First-principles data

Ta<sub>2</sub>WAl<sub>3</sub> (space group R-3m), at the lattice parameters of Hf<sub>2</sub>WAl<sub>3</sub> / DFT-LDA / density of states within about 0.2 eV of the Fermi level: 0.698 states/eV per atom
Cu (copper), +1% axial strain in the [110] direction / r²SCAN / density: 9.191 g/cm³ / mean distance to the nearest neighbour: 2.527 Å / shortest distance from Cu to its first shell of neighbours: 2.527 Å / longest distance from Cu to its first shell of neighbours: 2.555 Å / mean transverse strain: -0.339 %; vs experiment: unstrained Cu (fcc, Fm-3m): density = 8.94 g/cm³
TiTaCoAl<sub>5</sub> (space group P4/mmm), at the lattice parameters of TiTaNbAl<sub>5</sub> / GGA-PBEsol / density of states within about 0.2 eV of the Fermi level: 0.761 states/eV per atom / spin polarisation near the Fermi level: -7.56 % / largest spin moment on one atom: 1.377 μB
Zr<sub>6</sub>PtZn (space group Pm-3) / r²SCAN (remark: doubtful) / electron-phonon coupling constant λ: 1.366 / electrons' mean free path at 300 K: 1.328 nm
Sc<sub>2</sub>InN (space group P6<sub>3</sub>/mmc) / r²SCAN / phonon-limited resistivity at 300 K: 21.9 μΩ cm
CdPb<sub>2</sub>Zn<sub>2</sub>Se<sub>5</sub> (space group R3m), at the lattice parameters of CdHg<sub>2</sub>Zn<sub>2</sub>Se<sub>5</sub> / SevenNet-l3i5 (machine-learned potential) / lowest optical phonon at the zone centre (negative if imaginary): -28.81 cm⁻¹
Sn<sub>2</sub>PbSi<sub>5</sub> (space group P-42m), -2.25% axial strain in the [001] direction / DFT-LDA / volume: 24.3 Å³ per atom
CsAgAsCl<sub>6</sub> (space group C2) / HSE / calculated band gap: 0.00 eV
Pt<sub>5</sub>Au (space group P4/mmm) / DFT-LDA / volume: 15.1 Å³ per atom
Au<sub>3</sub>Ag<sub>4</sub> (space group Immm), +3.6% axial strain in the [010] direction / r²SCAN / volume: 17.5 Å³ per atom
ordered Cs<sub>0.5</sub>Li<sub>0.5</sub>I (space group Immm) / PET-OMat-S (machine-learned potential) / bulk modulus: 10 GPa
ScCuNiSn (space group F-43m), at the lattice parameters of ScPtNiSn / r²SCAN / density of states within about 0.2 eV of the Fermi level: 0.411 states/eV per atom / mean Fermi velocity: 4.499 10⁵ m/s / largest spin moment on one atom: 0.000 μB / Drude plasma energy (mean over directions): 3.801 eV / resistivity times mean free path, ρλ (mean over directions): 16.48 10⁻¹⁶ Ω m²
ferruccite (sodium borofluoride) (space group Cmcm) / r²SCAN-L / volume: 11.4 Å³ per atom; vs experiment: volume = 12.11 Å³/atom (diffraction)
orthorhombic cadmium diphosphide / HSE / calculated band gap: 2.13 eV; vs experiment: CdP2 (phase not stated): band gap = 1.93 eV (approximate)
PdAuZn (space group Cm), biaxial ε<sub>∥</sub> = -0.75%, (001) plane / r²SCAN / density of states within about 0.2 eV of the Fermi level: 0.215 states/eV per atom / energy relative to the unstrained cell: 1.130 meV/atom / mean in-plane stress, positive in tension: -1.564 GPa
TaMo<sub>7</sub> (space group P4/mmm) / HSE / calculated band gap: 0.00 eV